Calculated properties

Task: estimate the GAM result for V2Ta3Si4 (No. 14).
Answer: computed band gap Eg 0.00 eV

Q: What does MACE-MPA-0 (machine-learned potential) give for Li6UO6 (R-3m) (+3% uniaxial strain along [1-100], other dimensions held)?
A: The E_strain is 5.285 meV per atom and the σ (uniaxial, tension positive) is 4.643 GPa.

Task: estimate the DFT (PBEsol) result for MgHg5S3Te3 (No. 156).
Answer: C44 10.49 GPa, νH 0.379, longitudinal acoustic velocity (polycrystalline average) 2.998 km/s, vt (polycrystal) 1.323 km/s and elastic Debye temperature θD 143.8 K

Task: estimate the SCAN result for RuGa2 (No. 123) (remark: doubtful: it includes the strain energy of another functional's geometry).
Answer: heat of formation -0.29 eV/atom
Experiment gives RuGa2 (Fddd) a formation enthalpy of -123 kJ/mol, or -0.4249 eV/atom (powder, high-temperature direct synthesis calorimetry).